- cubic antiperovskite Ca3GeO [Pm-3m]: r²SCAN ρ_calc 3.308 g/cm^3, average nearest-neighbour interatomic distance 2.553 Å, lattice constant a 4.716 Å, average of the 12 shortest interatomic distances from the Ge site 3.334 Å; vs experimental value: a = 4.728 Å (diffraction)
- SrPbNF [R3m, No. 160]: GGA-PBEsol calculated direct gap Eg,dir 1.492 eV
- WHfO4 [Cmmm], -1.2% biaxial strain in the (001) plane: MACE-MPA-0 (machine-learned potential) (remark: doubtful: it relaxed to a cell whose proportions differ from the given one's by over 8%) elastic strain energy 2.728 meV/atom, mean in-plane stress (negative in compression) -2.913 GPa
- SnZnO2 [P4mm]: PBE+D3 V/N 15.5 Å³ per atom
- Ga6Se5S [Cm, No. 8]: r2SCAN+rVV10 (remark: doubtful: it includes the strain energy of another functional's geometry) E_f -0.69 eV per atom
- Cs2PbSnCl6 (cesium lead tin chloride) [P4/m, No. 83], [110] axis strained uniaxially by -3%: GGA-PBE V/N 35.5 Å³ per atom
- Mg3ZnS3Se [Pmm2]: GGA-PBEsol total (electronic + ionic) dielectric constant 7.5
- Ru4CSi3 [R3, No. 146]: MACE-MPA-0 (machine-learned potential) min. optical phonon freq. at Γ (imag. as negative) 124.0 cm⁻¹
- Al5PAs4 [R3m, No. 160]: r²SCAN electron band mass 0.32 m₀
- Sb2SSeTe, two-dimensional crystal: GGA-PBE (remark: doubtful) electron affinity 5.02 eV
- AuAlF4 (gold aluminum fluoride) [Cmmm, No. 65], cell parameters taken from AgAlF4: GW (G0W0 from PBE) calculated direct gap Eg,dir 3.120 eV
- Cs2LiGaI6 (cesium lithium gallium iodide) [P4/mmm, No. 123]: GGA-PBEsol V/N 38.3 Å³ per atom